AgUSi (space group P6_3/mmc)
functional: DFT-r2SCAN
DOS near E_F (about ±0.2 eV): 0.788 states/eV per atom
spin polarization around the Fermi energy: 46.01 %
largest single-site spin moment (m_max): 2.848 μB

ZnLiSr2Ba2 (space group Amm2), at the lattice parameters of Ba2Ca2LiZn
functional: DFT-PBEsol
DOS near E_F (about ±0.2 eV): 1.153 states/eV per atom

Ga2Nb3 (space group P4/mbm)
functional: DFT-PBEsol
DOS near E_F (about ±0.2 eV): 0.399 states/eV per atom

Co2MnGe (space group Fm-3m), ε_biax = +1.5% in the (001) plane
functional: DFT (LDA)
DOS near E_F (about ±0.2 eV): 0.370 states/eV per atom
average Fermi velocity: 4.453 10⁵ m/s
spin polarization around the Fermi energy: 65.82 %
largest single-site spin moment (m_max): 2.926 μB
magnetocrystalline anisotropy per atom (positive favours an easy axis over an easy plane): -0.017 meV atom⁻¹
uniaxial magnetocrystalline anisotropy constant K_u (positive for easy axis): -0.243 MJ/m³
experiment: unstrained Co2MnGe (Fm-3m): ordered moment 3.25 μB (for Mn, XMCD)

AlNiLa (space group P-6m2)
functional: DFT-r2SCAN
DOS near E_F (about ±0.2 eV): 0.852 states/eV per atom
average Fermi velocity: 3.910 10⁵ m/s

RhRu3 (space group Pmm2), at the lattice parameters of Ru3Co
functional: DFT-PBEsol
DOS near E_F (about ±0.2 eV): 0.788 states/eV per atom
average Fermi velocity: 5.595 10⁵ m/s

RhAl (space group C2/m), at the lattice parameters of AlCu
functional: SG4
DOS near E_F (about ±0.2 eV): 0.519 states/eV per atom

full-Heusler GaCo2Fe, (001) plane strained biaxially by +1.6%, remaining dimensions unchanged
functional: DFT-r2SCAN
DOS near E_F (about ±0.2 eV): 0.472 states/eV per atom
average Fermi velocity: 4.353 10⁵ m/s
spin polarization around the Fermi energy: -22.14 %
largest single-site spin moment (m_max): 2.944 μB
energy relative to the unstrained structure: 7.427 meV atom⁻¹
average in-plane stress (σ_xx + σ_yy)/2 (tensile > 0): 6.387 GPa